First-principles data

- lanthanum ferrite (space group R-3c, #167), spins 90° spiral: DFT (PBEsol) (remark: doubtful) maximum atom-resolved spin moment 2.628 Bohr magnetons [measured: LaFeO3 (Pnma): ordered moment = 4.4 μB (for Fe, 110 K, neutron powder diffraction)]
- Nb<sub>4</sub>Fe<sub>2</sub>NiPtSn<sub>4</sub> (space group I-4, #82): HSE06 hybrid DFT a-axis lattice constant 6.004 Å, c lattice constant 11.97 Å, theoretical density 9.332 g/cm3, average nearest-neighbor distance ⟨d<sub>NN</sub>⟩ 2.545 Å
- BaLaFeTaO<sub>6</sub> (space group Cm, #8): r2SCAN meta-GGA magnetic moment per atom 0.4 μ_B/atom
- Rh<sub>2</sub>CoRuAl<sub>4</sub> (space group R-3m, #166): r2SCAN meta-GGA density of states N(E) averaged over approximately E<sub>F</sub> ± 0.2 eV 0.173 states/eV per atom
- Ni5AuIn9 (space group P31m): PET-OMat-S (machine-learned potential) lowest optical phonon frequency at Γ (imaginary shown as negative) 39.76 cm⁻¹
- Fe3GaTl2 (space group P4/mmm): MACE-MPA-0 (machine-learned potential) arithmetic mean of the Voigt and Reuss shear moduli 12.77 GPa, polycrystalline Young's modulus (Hill) 35.97 GPa, second-order elastic constant C<sub>11</sub> 75.44 GPa, second-order elastic constant C<sub>12</sub> 72.24 GPa, second-order elastic constant C<sub>13</sub> 59.84 GPa, second-order elastic constant C<sub>33</sub> 65.33 GPa
- Sc<sub>2</sub>GaF<sub>9</sub> (space group P-3m1, #164): BEEF-vdW (remark: doubtful) electron effective mass 4.54 m₀
- Au<sub>3</sub>In<sub>2</sub> (space group R-3m, #166): PET-MAD-S 1.6 (machine-learned potential) (remark: doubtful: it relaxed to a cell whose proportions differ from the given one's by over 8%) lowest optical phonon frequency at Γ (imaginary shown as negative) 62.23 cm⁻¹
- ZrPtSSe<sub>3</sub> (space group Cm, #8): rev-vdW-DF2 hole conductivity effective mass (directional harmonic mean) 0.769 m₀, median energy of optical excitations 2.485 eV
- TiVO4 (space group I41md), -1% uniaxial strain along [100]: HSE06 hybrid DFT magnetic moment per atom 0.2 μ_B/atom
- AsTeCl, isolated sheet: DFT (PBEsol) (remark: doubtful) valence band maximum below the vacuum level 5.4 eV
- Ti<sub>5</sub>Ga<sub>3</sub> (space group Cmmm, #65): PET-OMAD-S (machine-learned potential) arithmetic mean of the Voigt and Reuss shear moduli 29.10 GPa, polycrystalline Young's modulus (Hill) 80.61 GPa, Poisson's ratio from the Hill-averaged bulk and shear moduli 0.385, speed of sound (longitudinal, polycrystalline) 5.094 km/s, transverse sound velocity v<sub>t</sub> of the polycrystalline aggregate 2.203 km/s, Θ<sub>D</sub> (elastic) 297.0 K
- HfZr<sub>2</sub>Ru<sub>4</sub>Ge<sub>2</sub>Si<sub>2</sub> (space group Immm, #71): DFT (PBEsol) (remark: without LO-TO splitting) ω<sub>max</sub>(Γ) 429 cm⁻¹
- LaLuRu<sub>2</sub>O<sub>6</sub> (space group R3, #146): revTPSS density of states N(E) averaged over approximately E<sub>F</sub> ± 0.2 eV 0.492 states/eV per atom, near-E<sub>F</sub> spin polarization -95.36 %, maximum atom-resolved spin moment 0.817 Bohr magnetons
- SrHOF (space group P6<sub>3</sub>mc, #186), +3% shear strain between [1-100] and [11-20]: PET-OMat-S (machine-learned potential) E<sub>strained</sub> − E<sub>unstrained</sub> 0.777 meV/atom, shear stress 0.625 GPa
- wurtzite magnesium telluride, +1.8% shear strain between [1-100] and [11-20]: TASK hole conductivity effective mass (directional harmonic mean) 0.613 m₀
- Hg<sub>2</sub>Cd<sub>4</sub>S<sub>3</sub>Se<sub>3</sub> (space group P3m1, #156): r2SCAN meta-GGA V/N 27 A^3/atom
- C<sub>10</sub>H<sub>12</sub>Br<sub>2</sub>CuN<sub>4</sub>O<sub>2</sub> (space group P-1, #2), at 2 GPa: r2SCAN+D3(BJ) V/N 9 A^3/atom [measured: C10H12Br2CuN4O2 (P-1) at ambient pressure: volume = 10.84 Å³/atom (123 K, diffraction)]
- IrAgPtNiAl<sub>4</sub> (space group Pmmm, #47): PET-OMat-S (machine-learned potential) arithmetic mean of the Voigt and Reuss shear moduli 46.93 GPa, polycrystalline Young's modulus (Hill) 128.0 GPa, Poisson's ratio from the Hill-averaged bulk and shear moduli 0.363, speed of sound (longitudinal, polycrystalline) 4.763 km/s, transverse sound velocity v<sub>t</sub> of the polycrystalline aggregate 2.207 km/s, Θ<sub>D</sub> (elastic) 305.2 K
- ZrSn<sub>3</sub>S<sub>7</sub>Te (space group P3m1, #156), +0.8% uniaxial strain along [1-100]: HSE06 hybrid DFT density of states N(E) averaged over approximately E<sub>F</sub> ± 0.4 eV 0.115 states/eV per atom
- Ag<sub>5</sub>PdAl (space group P1, #1), at 12 GPa: r2SCAN meta-GGA calculated E<sub>g</sub> 0.0 eV
- RbYbSe<sub>2</sub> (space group R-3m, #166), +1% biaxial strain in the (0001) plane: DFT (PBEsol) (remark: doubtful: two programs disagree under PBEsol) calculated E<sub>g</sub> 0.0 eV
- Si<sub>5</sub>C<sub>3</sub> (space group P-4m2, #115), at 3 GPa: HSE06 hybrid DFT calculated E<sub>g</sub> 0.0 eV
- TiPtAl2 (space group P4/mmm): DFT (PBEsol) V/N 15 A^3/atom
- InAlSb<sub>2</sub> (space group Cm, #8): DFT (PBEsol) theoretical density 6.441 g/cm3, average nearest-neighbor distance ⟨d<sub>NN</sub>⟩ 2.840 Å, a-axis lattice constant 6.411 Å, cell parameter along the b axis 5.596 Å, c lattice constant 6.319 Å, lattice angle β of the conventional cell 118.8 °
- Ba<sub>2</sub>CuP<sub>2</sub> (space group Cmc2<sub>1</sub>, #36): PET-MAD-S 1.6 (machine-learned potential) (remark: without LO-TO splitting) ω<sub>max</sub>(Γ) 288 cm⁻¹
- Cd2Al3GaS8 (space group C2): HSE06 hybrid DFT electron effective mass 0.26 m₀
- CdBi2S4 (space group C2/m): DFT (PBEsol) (remark: doubtful) hole conductivity effective mass (directional harmonic mean) 0.654 m₀
- IrRh2Fe3Co2 (space group Fmmm): r2SCAN meta-GGA density of states N(E) averaged over approximately E<sub>F</sub> ± 0.2 eV 0.871 states/eV per atom, near-E<sub>F</sub> spin polarization -23.45 %, maximum atom-resolved spin moment 3.028 Bohr magnetons
- NiMn<sub>2</sub>NbO<sub>6</sub> (space group P1, #1): r2SCAN meta-GGA magnetic moment per atom 0.1 μ_B/atom
- ZrSnS<sub>2</sub>Se<sub>2</sub> (space group P-3m1, #164): rev-vdW-DF2 V/N 24 A^3/atom
- 21R-silicon carbide, at 4 GPa: GFN1-xTB (tight binding) hole conductivity effective mass (directional harmonic mean) 0.893 m₀ [measured: SiC (alpha, wurtzite, P63mc) at ambient pressure: hole mass = 1 m_e (300 K)]